First-principles data

Task: estimate the DFT (PBE) result for PtLiF6 (space group R-3) (-1% uniaxial strain along [0001]).
Answer: volume 13.2 Å³/atom

Q: What does HSE03 give for Zn2AsBr (space group P3m1) (remark: doubtful: the step to a band edge, which was taken from another method's bands, may not hold here)?
A: The calculated band gap is 0.00 eV.

Task: estimate the DFT-LDA result for stishovite (SiO2) (space group P42/mnm).
Answer: volume 7.7 Å³/atom
When it is measured, the volume is 7.75 Å³/atom (diffraction).

Task: estimate the DFT (PBE) result for NiNbSi4 (space group F222).
Answer: density 5.258 g/cm³, mean distance to the nearest neighbour 2.601 Å, lattice constant a 4.609 Å, lattice constant b 8.071 Å, lattice constant c 8.964 Å and mean distance from the Nb site to its 10 nearest neighbours 2.654 Å